intermetallic Mo2Ag2Cu (I4mm), P = 12 GPa / optB88-vdW / electronic density of states near the Fermi level (within about 0.2 eV): 0.663 states/eV per atom
potassium peroxydicarbonate (R-3c) / mTASK / electronic density of states near the Fermi level (within about 0.2 eV): 1.109 states/eV per atom
LiBaTlSb2 (I-4m2) / PBEsol+D3(BJ) / electronic density of states near the Fermi level (within about 0.2 eV): 0.193 states/eV per atom
NbAsS (Immm), +3% strain applied along the [001] axis / HSE06 / electronic density of states near the Fermi level (within about 0.2 eV): 0.537 states/eV per atom / strain energy: 6.794 meV per atom / uniaxial stress (+ tensile, − compressive): 4.804 GPa
Ti2V3Ni (R-3m) / r2SCAN / electronic density of states near the Fermi level (within about 0.2 eV): 0.882 states/eV per atom
lanthanum molybdenum nitride (LaMoN2) (P4/mmm) / PBEsol / electronic density of states near the Fermi level (within about 0.2 eV): 0.332 states/eV per atom / average band velocity magnitude at E_F: 6.552 10⁵ m/s / modulus of rigidity (Hill average): 121.8 GPa / isotropic Young's modulus in the Voigt–Reuss–Hill (VRH) scheme: 303.0 GPa / single-crystal elastic constant C11: 548.6 GPa / single-crystal elastic constant C12: 154.8 GPa
LaNiCu2 (R-3m), on the lattice of SrNiCu2 / HSE12s+SOC / electronic density of states near the Fermi level (within about 0.2 eV): 0.702 states/eV per atom / average band velocity magnitude at E_F: 2.898 10⁵ m/s
intermetallic HfRhPdAg (Pmmm) / optPBE-vdW / electronic density of states near the Fermi level (within about 0.2 eV): 0.226 states/eV per atom / average band velocity magnitude at E_F: 3.374 10⁵ m/s
Sc3As2S (Immm) / rSCAN (remark: doubtful: the average over energy may be far from the value at the Fermi level itself, and can even change the other way) / electronic density of states near the Fermi level (within about 0.2 eV): 0.293 states/eV per atom
Ge3Si2C (P3m1), +0.5% biaxial strain in the (10-10) plane / r2SCAN / electronic density of states near the Fermi level (within about 0.2 eV): 0.064 states/eV per atom / strain energy: 0.617 meV per atom / average in-plane stress (tensile positive): 1.065 GPa
zirconium molybdenum silicide (ZrMoSi) (Fmmm) / r2SCAN / electronic density of states near the Fermi level (within about 0.2 eV): 0.675 states/eV per atom / intraband plasma frequency ω_p (isotropic average): 3.590 eV / orientationally averaged ρλ figure of merit: 14.87 10⁻¹⁶ Ω m²
intermetallic WNi (P4/mmm) / OFR2 / electronic density of states near the Fermi level (within about 0.2 eV): 0.873 states/eV per atom / average band velocity magnitude at E_F: 4.113 10⁵ m/s
InAl4N2As3 (I-4m2), at the lattice parameters of GaAl4N2As3 / rVV10 / electronic density of states near the Fermi level (within about 0.2 eV): 0.122 states/eV per atom
InB4P5 (R3m) / SOGGA / electronic density of states near the Fermi level (within about 0.2 eV): 0.151 states/eV per atom
intermetallic TiNbVW (F-43m) / PBEsol / electronic density of states near the Fermi level (within about 0.2 eV): 1.631 states/eV per atom / average band velocity magnitude at E_F: 3.917 10⁵ m/s / modulus of rigidity (Hill average): 50.73 GPa / isotropic Young's modulus in the Voigt–Reuss–Hill (VRH) scheme: 140.1 GPa / single-crystal elastic constant C11: 281.4 GPa / single-crystal elastic constant C12: 153.2 GPa
SnWS2Te2 (P3m1) / r²SCAN+rVV10 (remark: doubtful) / electronic density of states near the Fermi level (within about 0.2 eV): 0.411 states/eV per atom
tin germanide (SnGe4) (R3m), +1.6% strain applied along the [0001] axis / r2SCAN / electronic density of states near the Fermi level (within about 0.2 eV): 0.038 states/eV per atom / strain energy: 2.552 meV per atom / uniaxial stress (+ tensile, − compressive): 1.985 GPa
intermetallic Hf2MoCu (Fm-3m), at the lattice parameters of Hf2MoPd / SCAN / electronic density of states near the Fermi level (within about 0.2 eV): 0.670 states/eV per atom / average band velocity magnitude at E_F: 4.296 10⁵ m/s
intermetallic FeCo4Mn (P3m1) / HSE06 / electronic density of states near the Fermi level (within about 0.2 eV): 0.369 states/eV per atom / spin polarization near the Fermi level: -37.28 % / highest spin moment of any atom: 3.931 Bohr magnetons
WC-type NbN (P-6m2), -2% uniaxial strain along [11-20] / r2SCAN / electronic density of states near the Fermi level (within about 0.2 eV): 0.080 states/eV per atom / strain energy: 7.368 meV per atom / uniaxial stress (+ tensile, − compressive): -11.27 GPa
Heusler HfRu2Sn / r2SCAN / electronic density of states near the Fermi level (within about 0.2 eV): 0.100 states/eV per atom
L12-ordered Fe3Pt, -2.4% biaxial strain parallel to (110) / r²SCAN+rVV10 / electronic density of states near the Fermi level (within about 0.2 eV): 0.734 states/eV per atom / average band velocity magnitude at E_F: 3.599 10⁵ m/s / spin polarization near the Fermi level: -68.57 % / highest spin moment of any atom: 3.073 Bohr magnetons / strain energy: 0.450 meV per atom / average in-plane stress (tensile positive): -3.024 GPa [experimental value: unstrained Fe3Pt (Pm-3m): ordered moment 2.7 μB (for Fe)]
Ir6SiGe (I-42m), +0.75% strain applied along the [001] axis / r²SCAN-L / electronic density of states near the Fermi level (within about 0.2 eV): 0.602 states/eV per atom / strain energy: 0.687 meV per atom / uniaxial stress (+ tensile, − compressive): 2.401 GPa
intermetallic AuAgCu (I4mm) / HSE06 / electronic density of states near the Fermi level (within about 0.2 eV): 0.201 states/eV per atom / average band velocity magnitude at E_F: 13.38 10⁵ m/s
intermetallic BaPtTlSn2 (Imm2) / r²SCAN+SOC / electronic density of states near the Fermi level (within about 0.2 eV): 0.422 states/eV per atom
ZrCo2As2 (I4/mmm) / MS-PBEl / electronic density of states near the Fermi level (within about 0.2 eV): 0.376 states/eV per atom / spin polarization near the Fermi level: -11.81 % / highest spin moment of any atom: 0.709 Bohr magnetons
intermetallic MnFe3 (P63/mmc) / PBEsol+SOC / electronic density of states near the Fermi level (within about 0.2 eV): 1.187 states/eV per atom / highest spin moment of any atom: 3.393 Bohr magnetons / maximum absolute local orbital moment: 0.060 Bohr magnetons
Sc2NiSb (Amm2) / r2SCAN / electronic density of states near the Fermi level (within about 0.2 eV): 0.511 states/eV per atom / average band velocity magnitude at E_F: 3.228 10⁵ m/s
intermetallic Au7Co (Fm-3m) / r2SCAN (remark: not the ground state) / electronic density of states near the Fermi level (within about 0.2 eV): 0.309 states/eV per atom / spin polarization near the Fermi level: -4.93 % / highest spin moment of any atom: 2.112 Bohr magnetons
HfZr3 (Pmm2) / r2SCAN / electronic density of states near the Fermi level (within about 0.2 eV): 0.824 states/eV per atom / intraband plasma frequency ω_p (isotropic average): 3.878 eV / orientationally averaged ρλ figure of merit: 15.71 10⁻¹⁶ Ω m²
indium tin antimonide (In4SnSb) (P4/mmm) / HISS+SOC / electronic density of states near the Fermi level (within about 0.2 eV): 0.500 states/eV per atom
PtGeSTe (C2/m) / optB86b-vdW / electronic density of states near the Fermi level (within about 0.2 eV): 0.500 states/eV per atom